When tetragonal Al3AsSb2 (I-4m2) is calculated with LDA (remark: doubtful), the static ε_r is 13.0.
We ran GGA-PBEsol on trigonal magnesium cadmium zinc oxide (MgCdZn2O4) (P3m1) (uniaxial strain ε = -1% along [1-100]) and found that its cell length a is 3.291 Å, its length of lattice vector c is 21.74 Å, its crystal density is 5.360 g/cc, its mean distance to the closest neighbouring atom is 1.989 Å, its minimum distance from Mg to its nearest neighbors is 1.958 Å and its longest Mg–X distance (X = first-shell neighbor) is 1.993 Å.
When rhombohedral lithium hexafluorophosphate (LiPF6) (R-3) (+2% biaxial strain parallel to (0001)) is calculated with GGA-PBE (remark: without LO-TO splitting), the maximum zone-center phonon frequency (no LO-TO splitting) is 769 cm-1.
When orthorhombic PZT 50/50 (Pb2ZrTiO6) (Pmm2) is calculated with LDA+U (remark: doubtful), the reciprocal of the direction-averaged inverse hole effective mass is 0.538 m0.
We ran HSE06@PBE on monoclinic Ru2GeSi (P2_1) (remark: doubtful: the step to a band edge, which was taken from another method's bands, may not hold here) and found that its computed electronic band gap is 0.23 eV. As measured, RuSi0.5Ge0.5 (alloy, P213) has a band gap of 0.2 eV (electrical transport).
When hexagonal lanthanum arsenide (LaAs) (P6_3/mmc) (initially NiAs-type) is calculated with r²SCAN, the Voigt–Reuss–Hill shear modulus is 36.28 GPa, the Young's modulus (Voigt–Reuss–Hill average) is 91.87 GPa and the E − E_rocksalt is 207.6 meV atom⁻¹.
When Na2PtO2 (Immm) (-2.4% biaxial strain in the (001) plane) is calculated with GGA-PBE, the cell volume per atom is 13.7 Å³ per atom. As measured, unstrained Na2PtO2 (Immm) has a volume of 13.71 Å³/atom (diffraction).
We ran PBE+D3(BJ) on AlCl3 (C2/m) (+1.2% biaxial strain in the (001) plane) and found that its cell length a is 6.013 Å, its cell parameter along the b axis is 10.41 Å, its length of lattice vector c is 6.183 Å, its crystal density is 2.412 g/cc, its mean distance to the closest neighbouring atom is 2.340 Å and its minimum distance from Cl to its nearest neighbors is 2.339 Å. When AlCl3 (C2/m) is measured, a = 5.914, b = 10.234, c = 6.148 Å (diffraction structure refinement, on the paper's own axes). When unstrained AlCl3 (C2/m) is measured, the density is 2.47 g/cm³ (298 K).